GaIn2K3O6 (space group C2/m) was studied in HSE06+BSE, where its n(589 nm) with excitonic effects equals 2.011. SrBa2Br6 (space group P-62m) was studied in HSE06+BSE, where its n(589 nm) with excitonic effects equals 2.046. MgSnO3 (space group C2/m) was studied in HSE06+BSE, where its n(589 nm) with excitonic effects equals 1.957. Within HSE06+BSE, BeS (beryllium sulfide) (space group P42/mnm) is found to have a n(589 nm) with excitonic effects of 2.365. Within HSE06+BSE, LuOF (space group Pnma) is found to have a n(589 nm) with excitonic effects of 1.860. CN (space group Pnnm) (-1.5% (010) biaxial strain) was studied in HSE06+BSE, where its n(589 nm) with excitonic effects equals 2.283. When CN (Pbca) is measured, the refractive index is 1.462 (film, at 670 nm, 100 K, two-laser interferometry). SnO (tin monoxide) (space group Pmn21) (+2% (001) biaxial strain, out-of-plane dimension fixed) was studied in HSE06+BSE, where its n(589 nm) with excitonic effects equals 3.035. Experiment gives unstrained SnO (P4/nmm) a refractive index of 2.78 (at 589 nm). TlIO3 (thallium(I) iodate) (space group R3m) was studied in HSE06+BSE, where its n(589 nm) with excitonic effects equals 2.290. When TlIO3 (phase not stated) is measured, the refractive index is 1.81 (at 1064 nm, along c, 298 K). Within HSE06+BSE, Mg2ZnO3 (space group P3m1) (at 3 GPa) is found to have a n(589 nm) with excitonic effects of 1.874. Ga3PO7 (space group R3m) was studied in HSE06+BSE, where its n(589 nm) with excitonic effects equals 1.831. delafossite CuAlO2 (space group R-3m) was studied in HSE06+BSE, where its n(589 nm) with excitonic effects equals 2.464. Mg2SeCl2 (space group P-3m1) was studied in HSE06+BSE, where its n(589 nm) with excitonic effects equals 2.145. Al3GaN4 (space group Pmn21) was studied in HSE06+BSE, where its n(589 nm) with excitonic effects equals 2.259. NbBiBa2O6 (space group C2/m) (+1.6% strain along [001], no Poisson relaxation) was studied in G0W0+BSE, where its n(589 nm) with excitonic effects equals 2.595. Within HSE06+BSE, B2NAs (space group I-42d) is found to have a n(589 nm) with excitonic effects of 2.915. gahnite (zinc aluminate) was studied in HSE06+BSE, where its n(589 nm) with excitonic effects equals 1.833. In the lab, it shows a refractive index of 1.78 (single crystal, at 589 nm, 298 K).